First-principles data

At the DFT (r2SCAN) level, FeSi-type RuGe (at 4 GPa) shows a melting point of 1749 K. In experiments on RuGe (P213) at ambient pressure, the melting point is 1783 K (differential thermal analysis).
At the DFT (r2SCAN) level, a sheet of ZnSnCl6 (remark: doubtful) shows a mean electron effective mass of 1.86 electron masses.